Simulation summary

| crystal | space group | system | functional | remark | result | expt. |
|---|---|---|---|---|---|---|
| Hf4TaSSe9 | P1 | neutral Se vacancy (site 8 of 9), 30-atom cell, from the pure elements | rVV10 | - | defect formation energy 2.56 eV | - |
| Nb₅Se₄ | I4/m | substitutional S impurity at the Se site, 1 in every 12 substituted | DFT-PBEsol | - | DOS near E_F (about ±0.4 eV) 0.547 states/eV per atom | - |
| Pd6Zn2B | Fm-3m | (111) surface, 4.6 Å film | DFT-HSE06 | doubtful: it includes the strain energy of another functional's geometry | γ_surf 1.32 J/m² | - |
| Sc₅SnBi₄(100) slab | I4/m | thickness t = 9.4 Å | DFT-HSE06 | - | computed bandgap 0.00 eV | - |
| Ga₃Al₂P₃Sb₂(112̄0) slab | R3m | thickness t = 8.1 Å | DFT-HSE06 | - | computed direct band gap 1.889 eV | - |
| CaPb₂Br₆ | C2/m | - | sX-LDA | - | computed direct band gap 3.930 eV | - |
| NbCrTe₅ | P2₁/m | - | MS-B86bl | - | DOS near E_F (about ±0.4 eV) 0.271 states/eV per atom; spin polarization around the Fermi energy 20.86 %; maximum spin magnetic moment on a single atom 3.032 μB | - |
| Au₅Sn | R32 | - | DFT-r2SCAN | - | length of lattice vector a 5.146 Å; lattice constant c 14.43 Å | a = 5.092, c = 14.333 Å (diffraction) |
| AlGeO₃ | P3̄1m | - | HSE12 | - | m_e* 0.41 m_0 | - |
| Cd2Hg2SSe3 | P3m1 | - | MACE-MPA-0 (machine-learned potential) | - | wavenumber of the lowest-lying optical phonon at the Brillouin zone centre (negative if imaginary) 20.99 cm⁻¹ | - |
| HfP2O6F2 | P-3m1 | sheet, 1 layer | MGGAC | - | conduction band minimum below the vacuum level 2.78 eV | - |
| TaCo₆Al₅ | Cmmm | - | BEEF-vdW | doubtful: it includes the strain energy of another functional's geometry | enthalpy of formation -0.53 eV per atom | - |
| Sc3Co2Pd | P4/mmm | (110) surface, 4.4 Å film | DFT-HSE06 | - | DOS near E_F (about ±0.2 eV) 0.541 states/eV per atom; spin polarization around the Fermi energy -18.44 %; maximum spin magnetic moment on a single atom 1.669 μB | - |
| CuPSe | Pnma | - | r2SCAN+SOC | - | DOS near E_F (about ±0.4 eV) 0.186 states/eV per atom | - |
| W₃GeSi₅(110) slab | I4mm | thickness t = 4.6 Å | DFT-r2SCAN | - | DOS near E_F (about ±0.2 eV) 0.692 states/eV per atom | - |
| TiCuAl | Imma | substitutional Ga impurity at the Al site, 1 in every 12 substituted | DFT-r2SCAN | - | DOS near E_F (about ±0.4 eV) 0.507 states/eV per atom; spin polarization around the Fermi energy -0.20 %; total magnetization of the cell 15.77 μB; maximum spin magnetic moment on a single atom 1.081 μB | - |
| 6R-TaSe₂ | - | substitutional S impurity at the Se site (site 2 of 4), 1 in every 16 substituted | r2SCAN-L | - | DOS near E_F (about ±0.4 eV) 0.516 states/eV per atom | - |
| Pd₃Ge(010) slab | Pnma | thickness t = 11.6 Å | SG4 | - | DOS near E_F (about ±0.2 eV) 0.484 states/eV per atom | - |
| ScRh₃Si₇ | R3̄c | substitutional Zn impurity at the Si site (9-fold site), 1 in every 28 substituted | DFT-r2SCAN | - | length of lattice vector a 7.554 Å; lattice constant c 19.56 Å; average distance from the dopant site to its 9 nearest neighbors 2.607 Å; volume change per atom 0.348 % | - |
| Ti₆CoCu₅(010) slab | Cmm2 | thickness t = 19.4 Å | DFT-HSE06 | - | work function Φ 4.28 eV | - |
| Zr₈Sn(110) slab | I4/mmm | thickness t = 20.4 Å | DFT-PBEsol | - | γ_surf 1.83 J/m² | - |
| ZrNi₄Ga | F4̄3m | substitutional Pb impurity at the Ga site, 1 in every 4 substituted | DFT (LDA) | doubtful: it includes the strain energy of another functional's geometry | substitution energy E_sub 1.38 eV | - |
| Pd₃AuBi₂Sb₆(0001) slab | R3̄ | thickness t = 3.7 Å | DFT-HSE06 | - | DOS near E_F (about ±0.2 eV) 0.291 states/eV per atom | - |
| bcc V | - | substitutional Co impurity, 1 in every 32 substituted | DFT-PBEsol | - | substitution energy E_sub -0.80 eV | - |
| Ga₂Al₆N₅P₃ | Cm | - | DFT-PBEsol | - | DOS near E_F (about ±0.4 eV) 0.113 states/eV per atom | - |
| ordered Cd₀.₄Zn₀.₆Te | Cm | neutral Te vacancy (site 5 of 5), supercell size: 30 atoms | DFT-HSE06 | - | computed largest eigenvalue gap in the neighborhood of the Fermi level 1.910 eV; computed E_LUMO − E_HOMO 1.910 eV | Cd0.4Zn0.6Te (alloy, zinc blende, F-43m): optical gap = 1.7 eV (film, direct; thermally evaporated, annealed at 400 C in Ar, UV-VIS-NIR spectroscopy) |
| IrB | - | thin film exposing the (112̄0) face, approx. thickness 14 Å, Ni instead of the outermost Ir | DFT-r2SCAN | - | DOS near E_F (about ±0.2 eV) 0.311 states/eV per atom | - |
| BaAu2InSn | P4/nmm | (110) surface, 9.8 Å film | DFT-HSE06 | - | computed bandgap 0.00 eV | - |
| Nb₃Mo₃AgAl | R3 | neutral Nb antisite on the Mo site, supercell size: 32 atoms | DFT-r2SCAN | - | average nearest-neighbor outward relaxation at the defect site 0.016 Å; largest displacement of a host atom 0.047 Å | - |
| Cu₂Al | - | thin film exposing the (001) face, approximately 8 Å in thickness, {0001}-oriented with respect to the parent hexagonal axes | DFT-HSE06 | - | DOS near E_F (about ±0.2 eV) 0.296 states/eV per atom | - |
| LaAuZn2Si | Imm2 | (010) surface, 12.7 Å film | DFT-HSE06 | doubtful: it includes the strain energy of another functional's geometry | γ_surf 1.17 J/m² | - |
| Zr₂Co₂Al(010) slab | Immm | thickness t = 7.8 Å | DFT-HSE06 | - | DOS near E_F (about ±0.2 eV) 0.470 states/eV per atom | - |